compound & space group & case & measured & method & remark & result \\
\hline
hcp Co & P63/mmc & -1% biaxial strain in the (0001) plane & unstrained Co (P63/mmc): ordered moment = 1.72 μB (for Co, 0 K, neutron diffraction) & DFT (PBE) & - & density of electronic states g(E) within roughly 0.2 eV on either side of the Fermi level 0.846 states/eV per atom; spin polarisation near the Fermi level -62.65 %; maximum site-projected spin moment 1.639 Bohr magnetons \\
TiTaGe2 & No. 25 & biaxial ε∥ = +2%, (100) plane & - & DFT (PBEsol) & - & volume per atom 16.4 Å3/atom \\
ordered Sn0.5Si0.5C & No. 186 & biaxial ε∥ = -1.6%, (0001) plane & - & DFT (PBE) & - & energy relative to the unstrained structure 8.791 meV atom⁻¹; average in-plane stress (tensile positive) -6.710 GPa \\
α-sodium metavanadate & No. 15 & (100) biaxial strain, ε∥ = +1%, ε⊥ = 0 & - & DFT (PBEsol) & - & energy relative to the unstrained structure 0.430 meV atom⁻¹; average in-plane stress (tensile positive) 0.807 GPa \\
bismuth selenobromide (BiSeBr) & No. 62 & at the lattice parameters of BiSBr & BiSeBr (Pnma): highest zone-centre phonon = 180 cm⁻¹ (film, Raman) & r²SCAN+D3(BJ) & without LO-TO splitting & ω_max(Γ) 197 cm^-1 \\
Hf3MoN4 & No. 65 & - & - & PET-MAD-S 1.6 (machine-learned potential) & - & volume per atom 11.2 Å3/atom \\
B1 lithium bromide & - & - & optical gap = 7.2 eV (lowest absorption peak) & r2SCAN meta-GGA & - & calculated energy band gap 5.99 eV \\
gamma′-trinickel aluminide & No. 221 & - & saturation moment per atom = 0.0563 μB (magnetization measurement) & r2SCAN meta-GGA & - & magnetic moment 0.22 μB per atom \\
trigonal tellurium & - & +1% uniaxial strain parallel to [1-100] & unstrained Te (A8, P3121): a = 4.45 Å (293 K); unstrained Te (hexagonal-rhombohedral, P3121): density = 6.25 g/cm³ & PBE+D3(BJ) & - & a-axis lattice constant 4.338 angstrom; unit cell dimension c 5.938 angstrom; ρ 6.609 g/cm³; mean NN distance 2.927 angstrom; minimum first-shell distance around Te 2.926 angstrom; longest Te bond length in the first coordination shell 2.930 angstrom \\
Cs2AgTiF6 & Fm-3m & - & - & DFT (PBEsol) & - & magnetic moment 0.10 μB per atom \\
CaMg2PBi & No. 156 & (11-20) biaxial strain, ε∥ = +3.6%, ε⊥ = 0 & - & DFT (PBEsol) & doubtful: the gap is so narrow that the bands may be inverted & conduction-band effective mass 0.09 m₀ \\
barium indate (Ba2In2O5) & No. 46 & -2% uniaxial strain parallel to [100] & - & DFT (PBEsol) & - & energy relative to the unstrained structure 1.962 meV atom⁻¹; uniaxial stress σ (positive in tension) -1.774 GPa \\